| crystal | symmetry | system | method | remark | result | measured |
|---|---|---|---|---|---|---|
| zinc blende GaSb | - | - | PET-MAD-S 1.6 (machine-learned potential) | - | Hill shear modulus 28.73 GPa; Hill-averaged Young's modulus 72.00 GPa; second-order elastic constant C11 74.47 GPa; second-order elastic constant C12 35.66 GPa; second-order elastic constant C44 37.37 GPa; VRH Poisson's ratio 0.253 | shear modulus = 34.2 GPa (isotropic average of measured elastic constants), Young's modulus = 76 GPa (cubic, 298 K), C11 = 90.89 GPa (zinc blende), C12 = 40.4 GPa (ZnS type, single crystal, adiabatic), C44 = 43.3 GPa (zincblende, single crystal), Poisson's ratio = 0.248 (isotropic average of measured elastic constants) |
| SnCSi6 | #160 | - | GFN1-xTB (tight binding) | - | Hill shear modulus 31.32 GPa; Hill-averaged Young's modulus 84.87 GPa; second-order elastic constant C11 142.8 GPa; second-order elastic constant C12 67.63 GPa; second-order elastic constant C13 74.91 GPa; second-order elastic constant C33 160.2 GPa | - |
| TaNb5 | #10 | - | PET-MAD-S 1.6 (machine-learned potential) | - | Hill shear modulus 14.83 GPa; Hill-averaged Young's modulus 42.59 GPa | - |
| wurtzite InN | - | - | PBE | - | Hill shear modulus 53.27 GPa; Hill-averaged Young's modulus 139.5 GPa; second-order elastic constant C11 199.6 GPa; second-order elastic constant C12 92.90 GPa; second-order elastic constant C13 75.48 GPa; second-order elastic constant C33 207.9 GPa | C12 = 104 GPa (298 K); InN (P63mc): C11 = 225 GPa (film, grazing-incidence inelastic x-ray scattering), C13 = 108 GPa (film, grazing-incidence inelastic x-ray scattering), C33 = 265 GPa (film, grazing-incidence inelastic x-ray scattering) |
| Y6AlGaC2 | #225 | - | PBEsol | - | Hill shear modulus 66.31 GPa; Hill-averaged Young's modulus 157.2 GPa; second-order elastic constant C11 183.0 GPa; second-order elastic constant C12 33.41 GPa; second-order elastic constant C44 61.18 GPa; VRH Poisson's ratio 0.185 | - |
| Y2Ga2AlN5 | I-4m2 | - | PET-OMAD-S (machine-learned potential) | - | Hill shear modulus 37.67 GPa; Hill-averaged Young's modulus 104.1 GPa; second-order elastic constant C11 267.1 GPa; second-order elastic constant C12 69.41 GPa; second-order elastic constant C13 119.8 GPa; second-order elastic constant C33 181.8 GPa | - |
| elpasolite Rb2NaYF6 | Fm-3m | - | PBE | - | Hill shear modulus 18.78 GPa; Hill-averaged Young's modulus 47.54 GPa; second-order elastic constant C11 63.42 GPa; second-order elastic constant C12 19.06 GPa; second-order elastic constant C44 16.80 GPa | - |
| cubic PbZrO3 | - | - | TPSS | - | Hill shear modulus 82.10 GPa; Hill-averaged Young's modulus 211.3 GPa; second-order elastic constant C11 322.0 GPa; second-order elastic constant C12 87.06 GPa; second-order elastic constant C44 64.39 GPa | C11 = 212.3 GPa (cubic perovskite, single crystal, paraelectric phase, about 151 K above the antiferroelectric transition, Brillouin light scattering), C44 = 62.6 GPa (cubic perovskite, single crystal, paraelectric phase, close to the antiferroelectric transition temperature, Brillouin light scattering) |
| ordered Ti0.5Zr0.5C | #123 | - | PET-OMAD-S (machine-learned potential) | - | Hill shear modulus 145.0 GPa; Hill-averaged Young's modulus 357.6 GPa; second-order elastic constant C11 415.7 GPa; second-order elastic constant C12 167.3 GPa; second-order elastic constant C13 87.57 GPa; second-order elastic constant C33 493.5 GPa | - |
| KAlO2 | #227 | - | PBEsol | - | Hill shear modulus 36.67 GPa; Hill-averaged Young's modulus 97.53 GPa; second-order elastic constant C11 113.0 GPa; second-order elastic constant C12 86.72 GPa; second-order elastic constant C44 70.60 GPa | - |
| Sr2TiRuO6 | P4/mbm | - | MACE-MPA-0 (machine-learned potential) | - | Hill shear modulus 66.24 GPa; Hill-averaged Young's modulus 174.6 GPa; frequency of the highest optical mode at Γ in the computed cell 763.9 cm⁻¹; energy relative to the I4/m ordering 5.654 meV atom⁻¹ | - |
| Ba2CaSn3O9 | Cmmm | - | rigid-ion Morse (force field) | - | Hill shear modulus 89.85 GPa; Hill-averaged Young's modulus 225.9 GPa; VRH Poisson's ratio 0.257; v_L (polycrystal) 6.455 km/s; polycrystalline shear wave velocity 3.690 km/s; Debye temperature (elastic) 510.5 K | - |
| PtSn2 | #225 | lattice fixed to that of PtGa2 | PET-MAD-S 1.6 (machine-learned potential) | - | Hill shear modulus 46.42 GPa; Hill-averaged Young's modulus 133.4 GPa; second-order elastic constant C11 437.7 GPa; second-order elastic constant C12 314.3 GPa; second-order elastic constant C44 38.33 GPa; VRH Poisson's ratio 0.437 | - |
| Mn2FeNi9 | #65 | - | MACE-MPA-0 (machine-learned potential) | - | Hill shear modulus 100.6 GPa; Hill-averaged Young's modulus 258.1 GPa | - |
| L12 Pt3In | Pm-3m | - | CHGNet 0.3.0 (machine-learned potential) | - | Hill shear modulus 19.58 GPa; Hill-averaged Young's modulus 56.73 GPa; second-order elastic constant C11 197.9 GPa; second-order elastic constant C12 177.4 GPa; second-order elastic constant C44 30.06 GPa; VRH Poisson's ratio 0.449 | - |
| LaGaO3 | #12 | - | PBEsol | - | Hill shear modulus 46.28 GPa; Hill-averaged Young's modulus 123.4 GPa | - |
| CuZn5O6 | #8 | - | MACE-MPA-0 (machine-learned potential) | - | Hill shear modulus 33.64 GPa; Hill-averaged Young's modulus 92.72 GPa; VRH Poisson's ratio 0.378; v_L (polycrystal) 5.613 km/s; polycrystalline shear wave velocity 2.485 km/s; Debye temperature (elastic) 361.2 K | - |
| GaScAl2N4 | #166 | - | PET-OMat-S (machine-learned potential) | - | Hill shear modulus 147.2 GPa; Hill-averaged Young's modulus 360.7 GPa; second-order elastic constant C11 454.8 GPa; second-order elastic constant C12 121.7 GPa; second-order elastic constant C13 79.04 GPa; second-order elastic constant C33 502.5 GPa | - |
| ordered In0.75Ga0.25As | #215 | - | PET-OMAD-S (machine-learned potential) | - | Hill shear modulus 26.94 GPa; Hill-averaged Young's modulus 69.60 GPa; second-order elastic constant C11 79.20 GPa; second-order elastic constant C12 43.92 GPa; second-order elastic constant C44 35.79 GPa; VRH Poisson's ratio 0.292 | - |
| GeSi3 | Cmcm | - | r²SCAN | - | Hill shear modulus 66.35 GPa; Hill-averaged Young's modulus 160.1 GPa; VRH Poisson's ratio 0.207; empirical Vickers hardness estimate 10.02 GPa; v_L (polycrystal) 7.550 km/s | - |
| InAlP2 | P3m1 | - | PET-MAD-S 1.6 (machine-learned potential) | - | Hill shear modulus 36.57 GPa; Hill-averaged Young's modulus 93.84 GPa; second-order elastic constant C11 124.3 GPa; second-order elastic constant C12 53.31 GPa; second-order elastic constant C13 35.22 GPa; second-order elastic constant C33 153.2 GPa | - |
| YGaO3 | #185 | lattice fixed to that of ScGaO3 | r²SCAN | - | Hill shear modulus 86.85 GPa; Hill-averaged Young's modulus 235.8 GPa; second-order elastic constant C11 339.3 GPa; second-order elastic constant C12 221.3 GPa; second-order elastic constant C13 225.7 GPa; second-order elastic constant C33 492.8 GPa | - |
| HgCdSeTe | #160 | - | PBE | doubtful | Hill shear modulus 12.70 GPa; Hill-averaged Young's modulus 34.29 GPa; second-order elastic constant C11 57.94 GPa; second-order elastic constant C12 29.64 GPa; second-order elastic constant C13 25.49 GPa; second-order elastic constant C33 65.18 GPa | - |
| SnSiO4 | F-43m | - | MACE-MPA-0+D3(BJ) (machine-learned potential) | - | Hill shear modulus 24.68 GPa; Hill-averaged Young's modulus 68.57 GPa; second-order elastic constant C11 118.5 GPa; second-order elastic constant C12 95.21 GPa; second-order elastic constant C44 40.61 GPa; VRH Poisson's ratio 0.389 | - |